RPBE gives Ge2Si3 in C2/m (-2.4% biaxial strain in the (001) plane) a calculated bandgap energy of 0.15 eV.
DFT (LDA) predicts that GaAlO3 in #221 (on the lattice of InAlO3) has a calculated bandgap energy of 0.00 eV. As measured, GaAlO3 (alloy, R-3c) has a band gap of 6.45 eV (film, XPS energy-loss onset).
HSE06@PBE gives ordered ZnS0.75Se0.25 in #156 a calculated bandgap energy of 2.48 eV.
PBE+rVV10L predicts that cuprostibite (dicopper antimonide) (+0.75% biaxial strain in the (001) plane) has a calculated bandgap energy of 0.00 eV. Experimentally, unstrained Cu2Sb (P4/nmm) has a band gap of 0 eV (a metal, no gap).
GW (G0W0@PBE) gives HfO2 in P42/nmc (+1.6% uniaxial strain along [100], other dimensions held) a calculated bandgap energy of 6.05 eV. In the lab, unstrained HfO2 (monoclinic, P21/c) shows a band gap of 5.7 eV.
DFT (r2SCAN) gives 4H-germanium in #194 a calculated bandgap energy of 0.27 eV.
DFT (r2SCAN) gives β-LiAl in Fd-3m (-2% biaxial strain in the (111) plane) a calculated bandgap energy of 0.00 eV. As measured, unstrained LiAl (NaTl type, Fd-3m) has a band gap of 0 eV (metallic, no gap).
DFT-PBEsol gives Fe2InSb in #187 a calculated bandgap energy of 0.00 eV.
hybrid DFT (HSE06) predicts that In5BN6 in #157 has a calculated bandgap energy of 1.12 eV.
LAK gives ordered Mg0.6Zn0.4O in #166 a calculated bandgap energy of 3.13 eV.
hybrid DFT (HSE06) gives YGaAl2N4 in P3m1 (on the lattice of InGaAl2N4) a calculated bandgap energy of 3.32 eV.
HSE06@PBE gives MgZnO2 in R-3m a calculated bandgap energy of 4.17 eV. Experiment gives Mg0.5Zn0.5O (alloy) a band gap of 4.5 eV (film).
DFT (r2SCAN) predicts that Pb3Sn2S5 in #12 (remark: doubtful: the gap is so narrow that the bands may be crossed or inverted) has a calculated bandgap energy of 0.11 eV.
hybrid DFT (HSE06) predicts that titanium orthosilicate in #65 (+1% biaxial strain in the (001) plane) has a calculated bandgap energy of 2.60 eV.
r2SCAN+SOC gives ReMoO6 in #129 (-4.5% biaxial strain in the (001) plane) a calculated bandgap energy of 0.00 eV.
DFT-PBE predicts that iron palladium in #221 (remark: not the ground state) has a calculated bandgap energy of 0.00 eV.
HSEsol gives Na4SbNbAs4 in #23 a calculated bandgap energy of 1.69 eV.
WC predicts that KBr in P63/mmc has a calculated bandgap energy of 4.29 eV. Experiment gives KBr (phase not stated) a band gap of 7.5 eV (50 K).
DFT-PBEsol predicts that HgZnSSe in #156 (-0.5% biaxial strain in the (11-20) plane) has a calculated bandgap energy of 0.00 eV.
PBE+D3(BJ) gives Bi2InSbSe6 in #160 a calculated bandgap energy of 0.31 eV.
r2SCAN+rVV10 gives zirconium(IV) oxide in #225 a calculated bandgap energy of 3.88 eV. In the lab, ZrO2 (Fm-3m) shows a band gap of 5.8 eV (cubic fluorite, indirect).
DFT-PBEsol gives La2YScO6 in #38 a calculated bandgap energy of 3.29 eV.
AM05 predicts that Ga3PAsSb in P3m1 has a calculated bandgap energy of 0.00 eV.
DFT-PBEsol predicts that Ta3Ru2Al3 in #25 has a calculated bandgap energy of 0.00 eV.